Simulation summary

| Crystal | Space group | Case | Method | Remark | Magnetic moment per atom [Bohr magnetons per atom] | experimental value |
|---|---|---|---|---|---|---|
| Fe4AsP | P4mm, No. 99 | - | revPBE | - | 0.00 | - |
| Mn2SiGe | P2_1, No. 4 | +3.38% shear strain between [100] and [010] | DFT (r2SCAN) | - | 1.03 | unstrained MnSi0.5Ge0.5 (alloy, B20 cubic chiral, P213): saturation moment per atom 0.5 μB (high-field magnetization) |
| MnCo2TiO6 | R3, No. 146 | - | DFT (PBEsol) | - | 0.30 | - |
| Fe3N | P6322 | - | r2SCAN+rVV10 | - | 1.80 | net moment 1.5 μB/atom |
| LiV2O2F3 | Cc, No. 9 | - | PBE+U | - | 0.50 | - |
| B-phase VO2 | - | -1% biaxial strain in the (100) plane | hybrid DFT (HSE06) | - | 0.33 | - |
| Sr8VPt3O16 | I-4 | - | PBE+U | - | 0.04 | - |
| tolbachite (CuCl2) | C2/m, No. 12 | - | DFT (LDA) | - | 0.00 | - |
| HfVN2 | P4/mmm, No. 123 | -2.4% uniaxial strain along [100] | DFT (PBE) | not the ground state | 0.36 | - |
| CsVMo2O8 | P-3m1, No. 164 | +1.5% shear strain between [11-20] and [0001] | DFT (PBEsol) | - | 0.17 | - |
| HfV3O8 | Pm | - | LAK | - | 0.25 | - |
| Ni3SeO6 | R3, No. 146 | - | DFT (r2SCAN) | not the ground state | 0.60 | - |
| MnFePd6 | Fm-3m, No. 225 | +1.5% biaxial strain in the (001) plane | DFT (PBE) | - | 1.11 | - |
| W2RuFe3 | Ama2, No. 40 | - | WC | - | 0.34 | - |
| MnAs | P6_3/mmc, No. 194 | - | DFT (r2SCAN) | - | 1.53 | saturation moment per atom 1.7 μB (hexagonal NiAs-type, single crystal, 0 K, magnetization) |
| CoZnV4O8 | I-4, No. 82 | - | DFT (r2SCAN) | - | 0.36 | - |
| MnNi2Al | Fm-3m | - | DFT (PBE) | - | 1.01 | - |
| LiMg2Mn3O8 | R3m, No. 160 | -3.6% biaxial strain in the (0001) plane, other dimensions held | DFT (PBEsol) | - | 0.57 | - |
| W3VS7Se | P3m1, No. 156 | - | DFT (PBE) | - | 0.07 | - |
| La2FeAlO6 | P4/mmm | at 5 GPa | DFT (PBEsol) | doubtful | 0.24 | - |
| MnFe2Co | P2/m | +2% biaxial strain in the (001) plane | DFT (r2SCAN) | - | 2.62 | - |
| Zr2VMo3 | P6_3/mmc, No. 194 | - | DFT (PBE) | - | 0.00 | - |
| CrN | I4/mmm, No. 139 | +2.25% shear strain between [110] and [001] | DFT (r2SCAN) | - | 0.00 | - |
| Cs2AgCoF6 | Fm-3m, No. 225 | - | DFT (PBEsol) | - | 0.34 | - |